Simulation summary

compound  symmetry  system  lab value  functional  remark  volume [Å³ per atom]
Cd3HgSe4  Pmm2  -  -  SevenNet-l3i5 (machine-learned potential)  -  30.2
cesium iodate (CsIO3)  R3m  -  volume = 20.37 Å³/atom (296 K, diffraction)  r2SCAN meta-GGA  -  20.5
MnCdS2  Cm  -1% biaxial strain in the (100) plane  -  DFT (PBEsol)  -  22.1
C5H6O2  P2_1/c  at 1.5 GPa  C5H6O2 (P21/c) at ambient pressure: volume = 9.14 Å³/atom (163 K, diffraction)  r2SCAN+D3(BJ)  -  7.8
MoIr  Pm-3m  -  MoIr (Pmma): volume = 14.64 Å³/atom (diffraction)  DFT (PBEsol)  -  15.1
FeLiS2  I-42d  -  -  HSE06 hybrid DFT  -  20.0
AgGe2Te3  C2/m  Immm order  -  r2SCAN meta-GGA  -  25.6
delafossite copper gallium oxide  -  -  volume = 11.32 Å³/atom (diffraction)  DFT (PBEsol)  -  10.9
HfNi6Ge6  P6/mmm  +0.75% biaxial strain in the (0001) plane  -  r2SCAN meta-GGA  -  13.4
Ru6TiSi5  Cmmm  +1% uniaxial strain along [010]  -  HSE06 hybrid DFT  -  12.5
Co3Cu3Sn2  Pm  -  -  r2SCAN meta-GGA  doubtful: the cell isn't fully relaxed  13.3
CoLiCs2I6  P-3m1  -  -  WC  -  35.3
Ni8Pt2Co  C2/m  -1% biaxial strain in the (010) plane  -  PET-OMat-S (machine-learned potential)  -  11.7
MnNiSrGe2  I-4m2  -1.5% biaxial strain in the (110) plane  -  MACE-MPA-0 (machine-learned potential)  -  18.4
ZnGa4As4S  R3m  -  -  DFT (PBEsol)  -  22.1
BiSbOTe2  Cmc21  -  -  DFT (PBEsol)  -  26.6